Relaxed structures from a DFT study of 2H-MoTe2 (P63/mmc) with Re on 2% of the Mo sites (2.6×10²⁰ cm⁻³); bulk layered crystal, periodic array of neutral dopants, at the undoped r2SCAN+rVV10 lattice

They can include metastable forms, forms that only their symmetry keeps from distorting, and reference structures, such as a clean host or a free molecule. Many lattices were held, and may come from another functional.

A doped cell (49 Mo, 1 Re and 100 Te atoms, net moment 1 μB), relaxed in r2SCAN+rVV10 on the undoped crystal's lattice:
150
Lattice="0 0 -14.1809 8.8555 -15.3382 0 -8.8555 -15.3382 0" pbc="T T T"
Te 0 -26.522 -12.474
Te -5.303 -17.394 -12.455
Te 5.303 -17.394 -12.455
Te 0 -2.075 -12.451
Te -1.773 -23.501 -12.429
Te 1.773 -23.501 -12.429
Te -3.539 -20.448 -12.434
Te 0 -20.437 -12.438
Te 3.539 -20.448 -12.434
Te -1.776 -17.373 -12.425
Te 1.776 -17.373 -12.425
Te -7.145 -14.317 -12.357
Te -3.56 -14.311 -12.437
Te 0 -14.307 -12.433
Te 3.56 -14.311 -12.437
Te 7.145 -14.317 -12.357
Te -5.322 -11.239 -12.436
Te -1.777 -11.247 -12.427
Te 1.777 -11.247 -12.427
Te 5.322 -11.239 -12.436
Te -3.543 -8.179 -12.437
Te 0 -8.183 -12.434
Te 3.543 -8.179 -12.437
Te -1.777 -5.119 -12.426
Te 1.777 -5.119 -12.426
Re 0 -28.438 -10.636
Mo -1.75 -25.554 -10.636
Mo 1.75 -25.554 -10.636
Mo -3.549 -22.49 -10.636
Mo 0 -22.475 -10.636
Mo 3.549 -22.49 -10.636
Mo -5.298 -19.42 -10.636
Mo -1.769 -19.427 -10.636
Mo 1.769 -19.427 -10.636
Mo 5.298 -19.42 -10.636
Mo -7.078 -16.459 -10.636
Mo 7.078 -16.459 -10.636
Mo -3.564 -16.355 -10.636
Mo 3.564 -16.355 -10.636
Mo 0 -16.346 -10.636
Mo -5.311 -13.273 -10.636
Mo -1.782 -13.298 -10.636
Mo 1.782 -13.298 -10.636
Mo 5.311 -13.273 -10.636
Mo -3.555 -10.217 -10.636
Mo 0 -10.224 -10.636
Mo 3.555 -10.217 -10.636
Mo -1.773 -7.168 -10.636
Mo 1.773 -7.168 -10.636
Mo 0 -4.1 -10.636
Te -7.145 -14.317 -8.915
Te 7.145 -14.317 -8.915
Te 0 -26.522 -8.797
Te -1.773 -23.501 -8.842
Te 1.773 -23.501 -8.842
Te -3.539 -20.448 -8.837
Te 0 -20.437 -8.833
Te 3.539 -20.448 -8.837
Te -5.303 -17.394 -8.816
Te -1.776 -17.373 -8.847
Te 1.776 -17.373 -8.847
Te 5.303 -17.394 -8.816
Te -3.56 -14.311 -8.835
Te 0 -14.307 -8.838
Te 3.56 -14.311 -8.835
Te -5.322 -11.239 -8.836
Te -1.777 -11.247 -8.844
Te 1.777 -11.247 -8.844
Te 5.322 -11.239 -8.836
Te -3.543 -8.179 -8.834
Te 0 -8.183 -8.837
Te 3.543 -8.179 -8.834
Te -1.777 -5.119 -8.845
Te 1.777 -5.119 -8.845
Te 0 -2.075 -8.82
Te 0 -28.63 -5.343
Te -1.772 -25.562 -5.34
Te 1.772 -25.562 -5.34
Te -3.543 -22.496 -5.342
Te 0 -22.494 -5.342
Te 3.543 -22.496 -5.342
Te -5.314 -19.43 -5.342
Te -1.771 -19.427 -5.342
Te 1.771 -19.427 -5.342
Te 5.314 -19.43 -5.342
Te -7.086 -16.36 -5.342
Te -3.543 -16.361 -5.341
Te 0 -16.361 -5.343
Te 3.543 -16.361 -5.341
Te 7.086 -16.36 -5.342
Te -5.317 -13.294 -5.345
Te -1.772 -13.295 -5.341
Te 1.772 -13.295 -5.341
Te 5.317 -13.294 -5.345
Te -3.542 -10.227 -5.341
Te 0 -10.228 -5.343
Te 3.542 -10.227 -5.341
Te -1.771 -7.16 -5.342
Te 1.771 -7.16 -5.342
Te 0 -4.094 -5.342
Mo 0 -26.586 -3.545
Mo -1.771 -23.516 -3.545
Mo 1.771 -23.516 -3.545
Mo -3.543 -20.451 -3.545
Mo 3.543 -20.451 -3.545
Mo 0 -20.45 -3.545
Mo -5.314 -17.384 -3.545
Mo -1.77 -17.382 -3.545
Mo 1.77 -17.382 -3.545
Mo 5.314 -17.384 -3.545
Mo -7.086 -14.314 -3.545
Mo -3.546 -14.315 -3.545
Mo 0 -14.318 -3.545
Mo 3.546 -14.315 -3.545
Mo 7.086 -14.314 -3.545
Mo -5.313 -11.251 -3.545
Mo 5.313 -11.251 -3.545
Mo -1.77 -11.249 -3.545
Mo 1.77 -11.249 -3.545
Mo -3.543 -8.182 -3.545
Mo 0 -8.184 -3.545
Mo 3.543 -8.182 -3.545
Mo -1.77 -5.115 -3.545
Mo 1.77 -5.115 -3.545
Mo 0 -2.048 -3.545
Te -1.772 -25.562 -1.751
Te 1.772 -25.562 -1.751
Te 0 -28.63 -1.747
Te -3.543 -22.496 -1.749
Te 0 -22.494 -1.748
Te 3.543 -22.496 -1.749
Te -5.314 -19.43 -1.749
Te -1.771 -19.427 -1.749
Te 1.771 -19.427 -1.749
Te 5.314 -19.43 -1.749
Te -7.086 -16.36 -1.749
Te -3.543 -16.361 -1.749
Te 0 -16.361 -1.747
Te 3.543 -16.361 -1.749
Te 7.086 -16.36 -1.749
Te -5.317 -13.294 -1.746
Te -1.772 -13.295 -1.749
Te 1.772 -13.295 -1.749
Te 5.317 -13.294 -1.746
Te -3.542 -10.227 -1.749
Te 0 -10.228 -1.747
Te 3.542 -10.227 -1.749
Te -1.771 -7.16 -1.749
Te 1.771 -7.16 -1.749
Te 0 -4.094 -1.748

A doped cell (49 Mo, 1 Re and 100 Te atoms, net moment 0.6 μB), relaxed in r2SCAN+rVV10 on the undoped crystal's lattice:
150
Lattice="0 0 -14.1809 8.8555 -15.3382 0 -8.8555 -15.3382 0" pbc="T T T"
Te 0 -26.6 -12.404
Te -1.771 -23.519 -12.437
Te 1.771 -23.519 -12.437
Te -3.545 -20.453 -12.431
Te 0 -20.453 -12.43
Te 3.545 -20.453 -12.431
Te -5.314 -17.383 -12.437
Te -1.773 -17.382 -12.43
Te 1.773 -17.382 -12.43
Te 5.314 -17.383 -12.437
Te -7.097 -14.309 -12.404
Te -3.543 -14.315 -12.437
Te 0 -14.312 -12.431
Te 3.543 -14.315 -12.437
Te 7.097 -14.309 -12.404
Te -5.304 -11.243 -12.443
Te -1.769 -11.247 -12.432
Te 1.769 -11.247 -12.432
Te 5.304 -11.243 -12.443
Te -3.54 -8.179 -12.432
Te 0 -8.18 -12.436
Te 3.54 -8.179 -12.432
Te -1.771 -5.115 -12.432
Te 1.771 -5.115 -12.432
Te 0 -2.056 -12.443
Re 0 -28.631 -10.636
Mo -1.793 -25.561 -10.636
Mo 1.793 -25.561 -10.636
Mo -3.539 -22.501 -10.636
Mo 0 -22.504 -10.636
Mo 3.539 -22.501 -10.636
Mo -5.316 -19.423 -10.636
Mo -1.774 -19.43 -10.636
Mo 1.774 -19.43 -10.636
Mo 5.316 -19.423 -10.636
Mo -7.093 -16.381 -10.636
Mo -3.549 -16.357 -10.636
Mo 0 -16.357 -10.636
Mo 3.549 -16.357 -10.636
Mo 7.093 -16.381 -10.636
Mo -5.3 -13.276 -10.636
Mo -1.777 -13.293 -10.636
Mo 1.777 -13.293 -10.636
Mo 5.3 -13.276 -10.636
Mo -3.542 -10.226 -10.636
Mo 0 -10.221 -10.636
Mo 3.542 -10.226 -10.636
Mo -1.767 -7.16 -10.636
Mo 1.767 -7.16 -10.636
Mo 0 -4.09 -10.636
Te 0 -26.6 -8.867
Te -7.097 -14.309 -8.867
Te 7.097 -14.309 -8.867
Te -1.771 -23.519 -8.835
Te 1.771 -23.519 -8.835
Te -3.545 -20.453 -8.84
Te 0 -20.453 -8.842
Te 3.545 -20.453 -8.84
Te -5.314 -17.383 -8.835
Te -1.773 -17.382 -8.842
Te 1.773 -17.382 -8.842
Te 5.314 -17.383 -8.835
Te -3.543 -14.315 -8.835
Te 0 -14.312 -8.84
Te 3.543 -14.315 -8.835
Te -5.304 -11.243 -8.828
Te -1.769 -11.247 -8.839
Te 1.769 -11.247 -8.839
Te 5.304 -11.243 -8.828
Te -3.54 -8.179 -8.839
Te 0 -8.18 -8.835
Te 3.54 -8.179 -8.839
Te -1.771 -5.115 -8.839
Te 1.771 -5.115 -8.839
Te 0 -2.056 -8.828
Te 0 -28.631 -5.344
Te -1.77 -25.564 -5.342
Te 1.77 -25.564 -5.342
Te -3.542 -22.496 -5.342
Te 0 -22.496 -5.342
Te 3.542 -22.496 -5.342
Te -5.313 -19.428 -5.342
Te -1.771 -19.428 -5.343
Te 1.771 -19.428 -5.343
Te 5.313 -19.428 -5.342
Te -7.084 -16.359 -5.342
Te -3.542 -16.361 -5.342
Te 0 -16.361 -5.343
Te 3.542 -16.361 -5.342
Te 7.084 -16.359 -5.342
Te -5.314 -13.294 -5.342
Te -1.771 -13.293 -5.342
Te 1.771 -13.293 -5.342
Te 5.314 -13.294 -5.342
Te -3.542 -10.225 -5.342
Te 0 -10.226 -5.342
Te 3.542 -10.225 -5.342
Te -1.771 -7.158 -5.342
Te 1.771 -7.158 -5.342
Te 0 -4.09 -5.342
Mo 0 -26.59 -3.545
Mo -1.771 -23.519 -3.545
Mo 1.771 -23.519 -3.545
Mo -3.542 -20.451 -3.545
Mo 0 -20.451 -3.545
Mo 3.542 -20.451 -3.545
Mo -5.313 -17.383 -3.545
Mo -1.771 -17.383 -3.545
Mo 1.771 -17.383 -3.545
Mo 5.313 -17.383 -3.545
Mo -7.087 -14.314 -3.545
Mo -3.543 -14.316 -3.545
Mo 0 -14.316 -3.545
Mo 3.543 -14.316 -3.545
Mo 7.087 -14.314 -3.545
Mo -5.314 -11.248 -3.545
Mo -1.771 -11.248 -3.545
Mo 1.771 -11.248 -3.545
Mo 5.314 -11.248 -3.545
Mo -3.542 -8.18 -3.545
Mo 0 -8.18 -3.545
Mo 3.542 -8.18 -3.545
Mo -1.771 -5.113 -3.545
Mo 1.771 -5.113 -3.545
Mo 0 -2.044 -3.545
Te 0 -28.631 -1.746
Te -1.77 -25.564 -1.748
Te 1.77 -25.564 -1.748
Te -3.542 -22.496 -1.748
Te 0 -22.496 -1.748
Te 3.542 -22.496 -1.748
Te -5.313 -19.428 -1.748
Te -1.771 -19.428 -1.748
Te 1.771 -19.428 -1.748
Te 5.313 -19.428 -1.748
Te -7.084 -16.359 -1.748
Te -3.542 -16.361 -1.748
Te 0 -16.361 -1.748
Te 3.542 -16.361 -1.748
Te 7.084 -16.359 -1.748
Te -5.314 -13.294 -1.748
Te -1.771 -13.293 -1.748
Te 1.771 -13.293 -1.748
Te 5.314 -13.294 -1.748
Te -3.542 -10.225 -1.749
Te 0 -10.226 -1.748
Te 3.542 -10.225 -1.749
Te -1.771 -7.158 -1.748
Te 1.771 -7.158 -1.748
Te 0 -4.09 -1.749
